{"compound": "PbSi3CGe3", "space_group": "P3m1", "method": "GGA-PBEsol", "formation energy per atom [eV per atom]": 0.33}
{"compound": "SrMoO3", "space_group": "Imma", "system": "+0.75% uniaxial strain along [001]", "method": "r²SCAN", "volume [Å^3/atom]": 12.6}
{"compound": "Mg₂AsP₇", "space_group": "P1, triclinic", "system": "uniaxially strained by -1% along [001]", "method": "HSE", "calculated E_gap [eV]": 1.05}
{"compound": "Ni₃Te₄", "space_group": "R3̄m, rhombohedral", "method": "vdW-DF2", "formation energy per atom [eV per atom]": -0.10}
{"compound": "HfTaSnSe₆", "space_group": "Cm, monoclinic", "system": "external pressure of 1.5 GPa", "method": "rev-vdW-DF2", "calculated E_gap [eV]": 0.00}
{"compound": "Gd₃Pt₂AuIn₃", "space_group": "P6̄2m, hexagonal", "system": "at the lattice parameters of La₃Pt₂AuIn₃", "method": "PBEsol+SOC", "DOS within ~0.2 eV of EF [states/eV per atom]": 0.744, "highest spin magnetic moment among all atomic sites [μ_B]": 6.752, "largest absolute orbital contribution to an atom's magnetic moment [μ_B]": 0.073}
{"compound": "W₂Mo₂S₅Te₃", "space_group": "P3m1, trigonal", "system": "uniaxial strain ∥ [112̄0]: -2.4%, transverse dimensions constant", "method": "LDA", "remark": "doubtful: the gap is so narrow that the bands may be crossed or inverted", "calculated E_gap [eV]": 0.13}
{"compound": "Sc₈AsP₅Te₂", "space_group": "Immm, orthorhombic", "method": "SevenNet-l3i5 (machine-learned potential)", "remark": "without LO-TO splitting", "ω_max(Γ) [cm⁻¹]": 316}
{"compound": "AlB2-type HfB2", "space_group": "P6/mmm", "system": "+2% uniaxial strain along [0001]", "method": "CHGNet 0.3.0 (machine-learned potential)", "volume [Å^3/atom]": 10.1, "measured": "unstrained HfB2 (P6/mmm): volume = 9.90 Å³/atom (diffraction)"}
{"compound": "BeCdSiO₄", "space_group": "I4̄, tetragonal", "system": "at the lattice parameters of BeCdGeO₄", "method": "PBEsol+D3(BJ)", "electron band mass [m₀]": 0.42}
{"compound": "defect chalcopyrite HgIn₂Te₄", "method": "SevenNet-0+D3(BJ) (machine-learned potential)", "volume [Å^3/atom]": 34.6, "measured": "volume = 33.81 Å³/atom (diffraction)"}
{"compound": "SrLaAgS₂Se", "space_group": "Cmcm, orthorhombic", "method": "HSE", "calculated minimum vertical band gap [eV]": 2.742}